Computed values

Cu4Al3 (space group R-3m, no. 166), (11-20) face, 4.0 Å thick layer
functional: PBE
theoretical band gap: 0.00 eV
measured: bulk Cu4Al3 (monoclinic): band gap 0 eV (metallic, no gap)

tantalum(V) oxide (space group Cmmm, no. 65), (010) face, 19.7 Å thick layer
functional: HSE06@PBE
theoretical band gap: 2.77 eV
measured: bulk Ta2O5 (phase not stated): band gap 3.9 eV

HfNbSe4 (space group P2/m, no. 10), freestanding sheet, N = 2 layers
functional: LDA
theoretical band gap: 0.00 eV

scandium orthoaluminate (space group R3c, no. 161)
functional: PBEsol0
theoretical band gap: 7.41 eV

rhombohedral molybdenum(IV) sulfide, freestanding sheet, N = 2 layers
functional: LDA (VWN)
theoretical band gap: 1.14 eV

monoclinic hafnium dioxide, (010) face, 7.7 Å thick layer
functional: HSE06@PBE
theoretical band gap: 3.41 eV
measured: bulk HfO2 (monoclinic, P21/c): band gap 5.8 eV

silver(I) sulfide (space group P4_32_12, no. 96), (100) face, 8.9 Å thick layer
functional: r²SCAN
theoretical band gap: 1.22 eV
measured: bulk Ag2S (P21/c): band gap 1.03 eV

α-quartz silicon(IV) oxide, (0001) face, 7.3 Å thick layer
functional: PBEsol
theoretical band gap: 3.63 eV
measured: bulk SiO2 (α-quartz, P3121): band gap 8.9 eV

monoclinic gallia, (100) face, 6.1 Å thick layer
functional: PBE+D4
theoretical band gap: 2.03 eV
measured: bulk Ga2O3 (β, C2/m): optical gap 4.7 eV (single crystal, (100) face, UV transmission)

LiCuO2 (space group C2/m, no. 12), (100) face, 12.5 Å thick layer
functional: HSEsol
remark: doubtful: the step to a band edge, which was taken from another method's bands, may not hold here
theoretical band gap: 2.12 eV

PtS2 (space group P-3m1), sheet, 2 layers
functional: HSE06
theoretical band gap: 1.39 eV
measured: PtS2 (1T layered, P-3m1): band gap 1.03 eV (few layers, film, 3.8 nm, 77 K, STS)

ordered GaAlSi0.75Ge0.25O5 (space group P1, no. 1)
functional: HSEsol
theoretical band gap: 5.25 eV

dipotassium hexaiodorhenate (space group Fm-3m, no. 225)
functional: PBE
theoretical band gap: 0.81 eV

GaBNAs (space group Pmn2_1, no. 31)
functional: PBEsol
theoretical band gap: 0.26 eV

InSc2BN4 (space group Cm, no. 8), (010) face, 6.9 Å thick layer
functional: HSEsol
remark: doubtful: the cells may differ in a second way, such as a distortion that only some of them made, so their differences needn't come from the stated change
theoretical band gap: 2.47 eV

NbWS4, sheet
functional: PBEsol
theoretical band gap: 0.00 eV

ordered Hf0.5Zr0.25Ti0.25O2 (space group P-42m, no. 111)
functional: RPBE
theoretical band gap: 3.48 eV

α-stannous sulfide (space group Pnma, no. 62), freestanding sheet, N = 3 layers
functional: r²SCAN
remark: doubtful
theoretical band gap: 1.16 eV
measured: SnS (Pnma): optical gap 1.81 eV (film, 2 layers, 0.8 nm, optical absorbance)

Sr4As2O (space group I4/mmm, no. 139), (100) face, 9.7 Å thick layer
functional: HSE06@PBE
theoretical band gap: 1.05 eV

Ta2Se5 (space group C2/m, no. 12)
functional: vdW-DF-cx
theoretical band gap: 0.00 eV

ordered In0.125Ga0.875Se (space group P-42m, no. 111)
functional: PBEsol
theoretical band gap: 0.00 eV

ordered Ga0.5Al0.5N (space group R3m, no. 160)
functional: PBE
theoretical band gap: 2.79 eV

ZnAs (space group Pbca), (001) surface, 11.5 Å film
functional: PBEsol+U
theoretical band gap: 0.63 eV
measured: bulk ZnAs (Pbca): band gap 0.9 eV (diffuse reflectance)

Y3Sc2InN6, (010)-oriented film, thickness ≈ 7 Å, indexed as {110} in the underlying tetragonal cell
functional: HSE06
theoretical band gap: 1.86 eV

zinc-blende gallium monophosphide, (110) face, 3.9 Å thick layer
functional: HSE06@PBE
theoretical band gap: 2.63 eV
measured: bulk GaP (zincblende, F-43m): band gap 2.27 eV (300 K, indirect)

zinc-blende tin monocarbide
functional: HSE06@PBE
theoretical band gap: 1.47 eV

2H beta-gallium monoselenide, freestanding sheet, 1L
functional: HSE06@PBE
theoretical band gap: 2.90 eV
measured: GaSe (P63/mmc): band gap 2.3 eV (film, 3 layers, 77 K, scanning tunnelling spectroscopy)

GaAl5N6 (space group P31m, no. 157), (10-10) face, 14.1 Å thick layer
functional: PBE0@PBE
theoretical band gap: 4.87 eV

ordered Hf0.5Zr0.5O2 (space group P2_1, no. 4)
functional: PBE0@PBE
theoretical band gap: 6.42 eV

ZrNbSi2 (space group R-3m), (11-20) surface, 7.4 Å film
functional: PBE
theoretical band gap: 0.00 eV

IrNiGeSi (space group Pmm2, no. 25), (110) face, 6.8 Å thick layer
functional: r2SCAN+rVV10
theoretical band gap: 0.00 eV

Ba3ZrTiSnO9 (space group Amm2, no. 38)
functional: r²SCAN
theoretical band gap: 2.95 eV